fluorite-type NbH2 [Fm-3m], compare: elements by BEEF-vdW => E_f (BEEF-vdW) -0.126 eV atom⁻¹, BEEF-vdW ensemble standard deviation of the formation energy 0.088 eV atom⁻¹
Li4Fe5MoO10 [P-1] by r2SCAN+U (remark: the magnetic order is undecided) => total magnetic moment per atom 0.00 μB/atom
LaMn2SiP [I4mm] by r2SCAN meta-GGA => ΔEf -0.82 eV atom⁻¹
Fr2LiIr(CN)6 [Fm-3m] by r2SCAN+rVV10 => atomic volume 18.9 Å³ per atom
NiMn2SbO6 [P1] by r2SCAN+rVV10 => atomic volume 10.7 Å³ per atom
TiFe6Zn2Ga4 [Immm] by r2SCAN meta-GGA => total magnetic moment per atom 0.00 μB/atom
vanadium dichloride [P-31c] by r2SCAN+rVV10 => ΔEf -1.73 eV atom⁻¹ [observed: VCl2 (P-3m1): formation enthalpy -452 kJ/mol, or -1.56 eV/atom (298 K)]
TlAuSe3 [C2/c] by r2SCAN+rVV10 (remark: the crystal is unstable) => energy release (−ΔE) on reactive uptake of O2 3.07 eV per molecule
NaBaP [P-62m] by HSEsol => total magnetic moment per atom 0.00 μB/atom
pyrochlore Lu2V2O7 by r2SCAN+U+rVV10 fit to orders => magnon bandwidth W from a fit to the energies of magnetic configurations 59 meV, Curie-Weiss temperature from energy mapping 86 K, spin-wave stiffness D from energy mapping 103 meV Å² [observed: Curie-Weiss temperature 97.4 K (from the high-temperature magnetic susceptibility, on a powder)]
Mg2Cr4SeS7 [R3m] by r2SCAN meta-GGA => theoretical electronic band gap 1.54 eV
Ti5Ge3 [P6_3/mcm] by r2SCAN meta-GGA => total magnetic moment per atom 0.00 μB/atom
VBr4F [Fmm2] by HSE06 hybrid DFT => theoretical Eg^dir 1.46 eV
LiOH·H2O [Amm2] by r2SCAN meta-GGA => ΔEf -1.21 eV atom⁻¹ [observed: LiOH(H2O) (C2/m): formation enthalpy -788.3 kJ/mol (298 K)]
Rh3Ga [Pm-3m] by r2SCAN meta-GGA => total magnetic moment per atom 0.00 μB/atom
LuAuP [P6_3/mmc] by r2SCAN meta-GGA => density 11.41 g/cm³, E_coh per atom 4.67 eV atom⁻¹, DOS at EF 0.048 per eV per atom
Tl2HgSnSe4 [I-42m] by DFT (PBE) => ΔEf -0.35 eV atom⁻¹
ThCN [C2/m] by HSE06 hybrid DFT => ΔEf -1.02 eV atom⁻¹
Na8O(PO4)2 [R-3] by HSE06 hybrid DFT => theoretical electronic band gap 3.68 eV
YThPSe3 [P2_1/m] by r2SCAN+rVV10 => bulk modulus B0 83 GPa
K2BaP6 [P6/mmm] by HSE06 hybrid DFT => theoretical Eg^dir 1.90 eV
ThCo3Ni2 [Cmmm] by r2SCAN meta-GGA => maximum local magnetic moment 1.76 μB, saturation magnetisation μ_0M_s 0.66 T, absolute spin polarisation at the Fermi level 65 %, energy of the lowest non-ferromagnetic order relative to the ferromagnetic state 35 meV per magnetic atom
BiSc2S3Br3 [P2_1/m] by r2SCAN+rVV10 => atomic volume 27.2 Å³ per atom
perovskite calcium manganate [Pnma] by a study of an altermagnet's splitting in HSE06 (with r2SCAN's k-mesh correction) (remark: from a coarse k-mesh) => average altermagnetic spin splitting (HSE06) 0.027 eV
Zr2V3Al [P6_3/mmc] by r2SCAN meta-GGA => atomic volume 17.5 Å³ per atom
LiFe2F6 [P1] by r2SCAN+U => theoretical electronic band gap 1.01 eV
Sr3ZnPtO6 [R-3c] by r2SCAN meta-GGA => energy release (−ΔE) on reactive uptake of CO2 2.02 eV per molecule, first-step gravimetric CO2 capacity 16.6 %
S3O4Br6 [C2] by r2SCAN+D4 => ΔEf -0.40 eV atom⁻¹
Mg2CdBi2 [P-3m1] by r2SCAN meta-GGA => atomic volume 28.8 Å³ per atom
Na5RhSb2 [Ibam] by r2SCAN meta-GGA => total magnetic moment per atom 0.00 μB/atom
RbCH4(HF2) [Cmc2_1] by r2SCAN+D3 => atomic volume 10.9 Å³ per atom
NaCdF3 [R3c] by r2SCAN meta-GGA => density 4.50 g/cm³, E_compound − E_competing phases 20 meV atom⁻¹, E_coh per atom 3.61 eV atom⁻¹